DFT results

In experiments on TaCl5 (C2/m), the formation enthalpy is -205.05 kcal/mol (298 K, chlorination calorimetry). At the revPBE level, tantalum pentachloride (TaCl₅) in C2/m (remark: it relaxed far from the starting structure) shows a formation energy of -1.36 eV per atom.
Measurements on RuO2 (P42/mnm) find a volume of 10.46 Å³/atom (diffraction). According to AM05, rutile-type ruthenium dioxide has a volume of 10.3 Å³ per atom.